Calculations on K<sub>5</sub>AgS<sub>3</sub> (P-62m, hexagonal) with DFT-LDA (remark: doubtful: it includes the strain energy of another functional's geometry) yield an enthalpy of formation of -0.98 eV/atom.

Calculations on Ag<sub>2</sub>MnSnS<sub>4</sub> (I-42m, tetragonal) with DFT (PBE) (remark: doubtful: it includes the strain energy of another functional's geometry) yield an enthalpy of formation of -0.32 eV/atom.

With r2SCAN+rVV10, we obtain for TaSnSe<sub>4</sub> (P-3m1, trigonal) (remark: doubtful: it includes the strain energy of another functional's geometry) an enthalpy of formation of -0.63 eV/atom.

Experiment gives BiTeBr (P3m1) a formation enthalpy of -127.2 kJ/mol, or -0.4394 eV/atom (298 K, from decomposition vapour pressure data). Calculations on BiTeBr (P63mc) with PET-MAD-S 1.6+D3(BJ) (machine-learned potential) yield an enthalpy of formation of -0.66 eV/atom.

With DFT (PBE), we obtain for ErPrMn<sub>4</sub>Co<sub>13</sub> (Cm, monoclinic) an enthalpy of formation of -0.01 eV/atom.

With PBE+D3(BJ), we obtain for ordered W<sub>0.5</sub>Mo<sub>0.5</sub>OS (P-6m2, hexagonal) an enthalpy of formation of -1.29 eV/atom.

Calculations on ordered PbHf<sub>0.5</sub>Ti<sub>0.5</sub>O<sub>3</sub> (R3m, rhombohedral) with r2SCAN meta-GGA (remark: doubtful: it includes the strain energy of another functional's geometry) yield an enthalpy of formation of -2.73 eV/atom.

In experiments on Si3N4 (phase not stated), the formation enthalpy is -787.8 kJ/mol (298.15 K). With PET-OMat-S (machine-learned potential), we obtain for willemite-II silicon nitride an enthalpy of formation of -1.07 eV/atom.

With SevenNet-0 (machine-learned potential), we obtain for HfTaO<sub>4</sub> (P-4m2, tetragonal) an enthalpy of formation of -2.95 eV/atom.

Calculations on ordered LiTa<sub>0.5</sub>Nb<sub>0.5</sub>O<sub>3</sub> (R3, rhombohedral) with r2SCAN meta-GGA (remark: doubtful: it includes the strain energy of another functional's geometry) yield an enthalpy of formation of -2.92 eV/atom.

With SevenNet-l3i5 (machine-learned potential), we obtain for SrSnF<sub>4</sub> (R-3m, rhombohedral) an enthalpy of formation of -3.12 eV/atom.

With MACE-MPA-0 (machine-learned potential), we obtain for Hf<sub>2</sub>SiO (R-3m, rhombohedral) (remark: doubtful: it relaxed to a cell whose proportions differ from the given one's by over 8%) an enthalpy of formation of -1.42 eV/atom.

With PET-OMat-S (machine-learned potential), we obtain for ordered In<sub>0.5</sub>Ga<sub>0.25</sub>Al<sub>0.25</sub>As (Cm, monoclinic) an enthalpy of formation of -0.31 eV/atom.

With PET-OMat-S+D3(BJ) (machine-learned potential), we obtain for InB7N8 (Cmm2) an enthalpy of formation of -0.81 eV/atom.

With DFT (PBEsol), we obtain for Ag<sub>3</sub>In<sub>5</sub> (Amm2, orthorhombic) an enthalpy of formation of 0.02 eV/atom.

Calculations on Na<sub>2</sub>In<sub>3</sub>Sn<sub>2</sub>Pb (Pmmm, orthorhombic) with DFT (PBE) yield an enthalpy of formation of -0.10 eV/atom.

With DFT (PBEsol), we obtain for hafnium germanate (P2/c, monoclinic) (remark: doubtful: it includes the strain energy of another functional's geometry) an enthalpy of formation of -2.68 eV/atom.

Calculations on ScZrCo<sub>4</sub> (F-43m, cubic) with r2SCAN meta-GGA (remark: doubtful: it includes the strain energy of another functional's geometry) yield an enthalpy of formation of -0.17 eV/atom.

With DFT (PBE), we obtain for PbCd<sub>5</sub>SeTe<sub>5</sub> (P3m1, trigonal) an enthalpy of formation of -0.43 eV/atom.

Calculations on GaB<sub>5</sub>N<sub>4</sub>As<sub>2</sub> (Amm2, orthorhombic) with DFT-LDA (remark: doubtful: it includes the strain energy of another functional's geometry) yield an enthalpy of formation of -0.30 eV/atom.

With DFT-LDA, we obtain for ordered SnTe<sub>0.25</sub>S<sub>0.75</sub>Se (P3m1, trigonal) (remark: doubtful: it includes the strain energy of another functional's geometry) an enthalpy of formation of -0.38 eV/atom.

With DFT (PBE), we obtain for ordered Sn<sub>0.5</sub>Ge<sub>0.5</sub>O<sub>2</sub> (F-43m, cubic) an enthalpy of formation of -1.32 eV/atom.

With PET-OMat-S (machine-learned potential), we obtain for ZnNiSb2 (P-3m1) an enthalpy of formation of -0.13 eV/atom.

With PET-MAD-S 1.6 (machine-learned potential), we obtain for YScInN<sub>3</sub> (P3m1, trigonal) an enthalpy of formation of -1.37 eV/atom.

With rev-vdW-DF2, we obtain for ordered Nb<sub>0.5</sub>Ta<sub>0.5</sub>Se<sub>0.5</sub>Te<sub>1.5</sub> (P3m1, trigonal) an enthalpy of formation of -0.47 eV/atom.

Calculations on ordered Mg<sub>0.5</sub>Cd<sub>0.5</sub>In<sub>2</sub>Se<sub>4</sub> (F-43m, cubic) with PET-OMAD-S (machine-learned potential) yield an enthalpy of formation of -0.61 eV/atom.

With DFT-LDA, we obtain for PbAl2ZrO6 (R32) (remark: doubtful: it includes the strain energy of another functional's geometry) an enthalpy of formation of -3.11 eV/atom.

With r2SCAN meta-GGA, we obtain for copper indium oxide (R3m, rhombohedral) (remark: doubtful: it includes the strain energy of another functional's geometry) an enthalpy of formation of -1.01 eV/atom.

With DFT (PBE), we obtain for ZrTa<sub>3</sub>Nb<sub>4</sub>N<sub>8</sub> (P3m1, trigonal) an enthalpy of formation of -1.18 eV/atom.

With RPBE, we obtain for Pb<sub>2</sub>SbF (P4/mmm, tetragonal) an enthalpy of formation of -0.81 eV/atom.

With r2SCAN meta-GGA, we obtain for Ag<sub>2</sub>AuBi (F-43m, cubic) an enthalpy of formation of 0.14 eV/atom.

With PET-OMat-S (machine-learned potential), we obtain for Si<sub>2</sub>AlMo<sub>2</sub>N<sub>5</sub> (R3m, rhombohedral) an enthalpy of formation of -0.49 eV/atom.